## InGaAl2O6 (space group R3)
MACE-MPA-0+D3(BJ) (machine-learned potential) results
remark: without LO-TO splitting
highest zone-center phonon: 693 cm-1

## PdNi2 (space group I4/mmm)
EAM (force field) results
remark: without LO-TO splitting
highest zone-center phonon: 251 cm-1

## BiSbS3, nanosheet
PET-OMat-S (machine-learned potential) results
remark: without LO-TO splitting
highest zone-center phonon: 266 cm-1

## InGaS2 (space group R3m), on the lattice of InGaSe2
PBE+D3(BJ) results
remark: without LO-TO splitting
highest zone-center phonon: 294 cm-1

## Ta2NbN3 (space group P-6)
GGA-PBE results
remark: without LO-TO splitting
highest zone-center phonon: 664 cm-1

## WSiGe (space group P3212), -0.75% uniaxial strain parallel to [0001]
MACE-MPA-0 (machine-learned potential) results
remark: without LO-TO splitting
highest zone-center phonon: 339 cm-1

## WSSe, nanosheet
PET-OMat-S (machine-learned potential) results
remark: without LO-TO splitting
highest zone-center phonon: 395 cm-1

## CaSO4 (space group F-43m), +0.5% uniaxial strain parallel to [001]
GGA-PBE results
remark: doubtful: differences from other cells or methods may come from unequal k-meshes, smearings or other settings; without LO-TO splitting
highest zone-center phonon: 1071 cm-1
experiment: unstrained CaSO4 (Cmcm): highest zone-centre phonon = 1160 cm⁻¹ (Raman)

## WMoS2Te2 (space group P-6m2)
PBE+D3(BJ) results
remark: without LO-TO splitting
highest zone-center phonon: 432 cm-1

## Pb6Cd2S3Se5 (space group Pm)
PET-OMAD-S (machine-learned potential) results
remark: without LO-TO splitting
highest zone-center phonon: 200 cm-1

## ordered Ge0.5Si0.5O2 (space group P21)
PET-OMat-S (machine-learned potential) results
remark: without LO-TO splitting
highest zone-center phonon: 1135 cm-1

## In2GeSiO7 (space group Cm)
MACE-MPA-0 (machine-learned potential) results
remark: without LO-TO splitting
highest zone-center phonon: 1009 cm-1